Computed values

LDA+SOC gives a sheet of Ge2SeTe (+1% uniaxial strain in its plane, at right angles to a shortest lattice vector) a hole effective mass (harmonic mean over directions) of 0.260 m0.

r2SCAN predicts that ZnSiO3 [Ibam] (-0.75% uniaxial strain along [100]) has an effective mass of electrons of 0.47 m0.

PBE0 gives rhombohedral LiSbTi2S6 [R3, rhombohedral] (-0.75% uniaxial strain along [0001]) a theoretical min. direct gap of 1.892 eV.

HSE06@PBE gives a 2D form of ZrS2 a theoretical min. direct gap of 2.873 eV.

PBEsol predicts that Sc3InN4 [R-3m] (-3% uniaxial strain along [0001]) has a theoretical min. direct gap of 1.696 eV.

PBE predicts that SiGe [R-3m] (-2% uniaxial strain along [11-20]) has a theoretical min. direct gap of 0.797 eV.

PBE gives tetragonal Sn [P43212, tetragonal] a volumetric mass density of 6.222 g/cm³, an average nearest-neighbor distance ⟨d_NN⟩ of 2.914 Å, a unit-cell edge length a of 6.883 Å, a c lattice constant of 8.025 Å and a mean bond length between the Sn site and its 4 nearest neighbours of 2.927 Å. When Sn (white, I41/amd) is measured, the density is 7.304 g/cm³ (293.15 K).

LDA predicts that rhombohedral Zr5AsPTe4 [R3m, rhombohedral] (remark: doubtful: it includes the strain energy of another functional's geometry) has a heat of formation of -1.1 eV/atom.

r2SCAN gives pre-perovskite PbTiO3 [I4/m, tetragonal] an atomic volume of 15 A^3/atom. Experimentally, it has a volume of 14.65 Å³/atom (293 K, diffraction).

PET-MAD-S 1.6 (machine-learned potential) predicts that monoclinic Hf3NbTi2C6 [C2/m, monoclinic] (+0.5% biaxial strain in the (001) plane) has an atomic volume of 12 A^3/atom.

MACE-MPA-0 (machine-learned potential) gives orthorhombic TiSiO4 [Pmc21, orthorhombic] an atomic volume of 19 A^3/atom.

PBEsol predicts that BaSrBiCl [P4/mmm] has a compression modulus of 29 GPa.